First-principles data

CsRhS2 (R-3m) / r2SCAN meta-GGA / volume: 22.5 Å3/atom
Pb2SnSTe2 (P3m1), +1.6% biaxial strain in the (0001) plane / r2SCAN meta-GGA / volume: 31.8 Å3/atom
Ga4P2AsSb (P3m1) / r2SCAN meta-GGA / volume: 22.9 Å3/atom
PtAg<sub>3</sub> (#221), ε_[111] = +3%, uniaxial / r2SCAN meta-GGA / volume: 16.8 Å3/atom
MgSc<sub>2</sub>Ga (#225) / BLYP / volume: 20.9 Å3/atom
BaPt<sub>4</sub>Ga (#216) / PET-OMat-S (machine-learned potential) / volume: 20.0 Å3/atom
Si<sub>2</sub>GeSn (#156), at 1.5 gigapascals / r2SCAN meta-GGA / volume: 23.6 Å3/atom
Hg<sub>2</sub>Zn<sub>3</sub>S<sub>3</sub>Te<sub>2</sub> (#8) / PET-OMat-S (machine-learned potential) / volume: 26.1 Å3/atom
Ti<sub>4</sub>RuIrSi<sub>4</sub> (#12) / vdW-DF2 / volume: 15.7 Å3/atom
Ba<sub>5</sub>CaGa<sub>2</sub>O<sub>2</sub> (#139) / r2SCAN meta-GGA / volume: 30.3 Å3/atom
YGaF<sub>6</sub> (#225), +2% (001) biaxial strain / r2SCAN meta-GGA / volume: 17.3 Å3/atom
HfTiPtSe<sub>6</sub> (#156) / rVV10 / volume: 23.6 Å3/atom
zinc-blende cadmium monosulfide (#216), ε_[001] = -1%, uniaxial / DFT-LDA / volume: 24.4 Å3/atom [measured: unstrained CdS (F-43m): volume = 24.81 Å³/atom (diffraction)]
MgLa4Cu (P4/mmm) / DFT (PBEsol) / volume: 28.3 Å3/atom
In<sub>4</sub>AlN<sub>5</sub> (#160) / PBEsol0 / volume: 14.1 Å3/atom
CsCl-type PdCu, -1.5% (111) biaxial strain / MEAM (force field) / volume: 12.5 Å3/atom [measured: unstrained PdCu (Pm-3m): volume = 13.34 Å³/atom (diffraction)]
In<sub>3</sub>Al<sub>3</sub>P<sub>5</sub>Sb (#156) / r2SCAN meta-GGA / volume: 24.4 Å3/atom
Ir<sub>2</sub>CuNiAl<sub>4</sub> (#21) / DFT-LDA / volume: 12.8 Å3/atom
AgCuMgSiTe<sub>4</sub> (#82) / HSE06 hybrid DFT / volume: 29.6 Å3/atom
tetragonal VIr / HSEsol / volume: 13.2 Å3/atom [measured: volume = 13.79 Å³/atom (diffraction)]
Cd<sub>7</sub>S<sub>4</sub>Se<sub>3</sub> (#44) / Stillinger-Weber (force field) / volume: 26.0 Å3/atom
CaLaNb2O6 (R32) / DFT (PBEsol) / volume: 12.6 Å3/atom
Mg<sub>6</sub>NiPtPd<sub>4</sub> (#139), ε_[001] = +0.8%, uniaxial / DFT (PBEsol) / volume: 15.2 Å3/atom
Mg<sub>2</sub>Hf<sub>2</sub>AsP<sub>3</sub> (#6), at 1.5 gigapascals / r2SCAN+D3(BJ) / volume: 18.6 Å3/atom
Au<sub>2</sub>Al<sub>2</sub>SSe<sub>3</sub> (#5) / r2SCAN meta-GGA / volume: 23.6 Å3/atom
ScAuS<sub>2</sub> (#166) / DFT (PBEsol) / volume: 22.0 Å3/atom
CuAl2AsTe2 (I-4m2) / DFT-LDA / volume: 25.1 Å3/atom
Ca2Cu2PAs (P-6m2), +1.6% uniaxial strain along [1-100] / DFT (PBEsol) / volume: 18.7 Å3/atom
MgCN2 (R-3m), +2.25% biaxial strain in the (0001) plane / HSE06 hybrid DFT / volume: 11.3 Å3/atom
Au<sub>2</sub>Zn<sub>4</sub>GeSi (#187) / HSE06 hybrid DFT / volume: 17.3 Å3/atom
CsNaOsO4 (I-4), -1.5% biaxial strain in the (100) plane / DFT (PBEsol) / volume: 22.6 Å3/atom
Sn<sub>2</sub>Ge<sub>9</sub>Pb (#156) / N12 / volume: 26.4 Å3/atom